We ran DFT-HSE06 on Na4H2O2BrCl in Pm, no. 6 and found that its computed smallest direct gap is 5.024 eV.
We ran r²SCAN+rVV10 on CaAgSeBr in R-3m and found that its computed smallest direct gap is 2.066 eV.
We ran GLLB-SC on aluminum arsenide in P42/mnm, no. 136 and found that its computed smallest direct gap is 2.755 eV. In the lab, AlAs (F-43m) shows a smallest direct gap of 3.1 eV.
When magnesium peroxide in Pa-3, no. 205 (+1.5% uniaxial strain along [001]) is calculated with DFT-PBEsol, the computed smallest direct gap is 4.017 eV. As measured, MgO2 (Pa-3) has an optical gap of 4.41 eV (nanostructure, UV-Vis absorption).
We ran SOGGA11-X on Be2MgHgSe4 in I-4, no. 82 (on the lattice of Be2CdHgSe4) and found that its computed smallest direct gap is 4.271 eV.
We ran DFT-HSE06 on CdMg3S2Te2 in Pm, no. 6 (+0.75% biaxial strain in the (001) plane) and found that its computed smallest direct gap is 1.889 eV.
When MgInCl3 in Pm-3m, no. 221 is calculated with LDA (VWN), the computed smallest direct gap is 3.362 eV.
We ran DFT-r2SCAN on BaHfP2O8 in P-3m1, no. 164 (-0.75% biaxial strain in the (0001) plane) and found that its computed smallest direct gap is 5.261 eV.
We ran mTASK on KNO3 in Pmmn and found that its computed smallest direct gap is 4.920 eV.
We ran DSH on CaHgBr2 in R-3m, no. 166 and found that its computed smallest direct gap is 5.251 eV.
When RuGa2 in Fddd is calculated with r²SCANh, the computed smallest direct gap is 1.548 eV.
We ran DFT-HSE06 on Ba4CaSe5 in R-3m, no. 166 (+3.38% shear strain between [0001] and [1-100]) and found that its computed smallest direct gap is 2.994 eV.